DFT results

r2SCAN run on AgScS2 (space group I-42d) finished: volume = 24.2 Å³ per atom
HSE12s run on rhombohedral AgGdO2 (space group R-3m) finished: volume = 17.2 Å³ per atom
HSEsol run on tetragonal GeMo2SiTa2 (space group P4mm) finished: volume = 15.5 Å³ per atom
optB88-vdW run on orthorhombic F2Hg (space group Pnma) finished: volume = 13.5 Å³ per atom [measured: F2Hg (Fm-3m): volume = 14.17 Å³/atom (diffraction)]
SG4 run on cubic Ir3V (space group Pm-3m) finished: volume = 13.7 Å³ per atom [measured: volume = 13.83 Å³/atom (diffraction)]
PBEsol run on Ba2EuCaMg2 (space group I4/mmm) (remark: not the ground state) finished: volume = 39.5 Å³ per atom
LDA run on orthorhombic Al2AsIn2N3 (space group Cmm2), external pressure of 1.5 GPa finished: volume = 14.9 Å³ per atom
rev-vdW-DF2 run on rhombohedral AsCuRb5Sb (space group R3m) finished: volume = 37.7 Å³ per atom
HSE06 run on ZnSnF6 (space group R-3) finished: volume = 14.6 Å³ per atom [measured: volume = 13.55 Å³/atom (diffraction)]
HISS+SOC run on trigonal AsGa3Sb2 (space group P3m1) finished: volume = 26.3 Å³ per atom
r²SCAN+SOC run on rock-salt HgSe (space group Fm-3m) finished: volume = 23.4 Å³ per atom [measured: HgSe (F-43m): volume = 28.15 Å³/atom (diffraction)]
r2SCAN run on orthorhombic Al2Ir2NiZnZr3 (space group Amm2) finished: volume = 16.7 Å³ per atom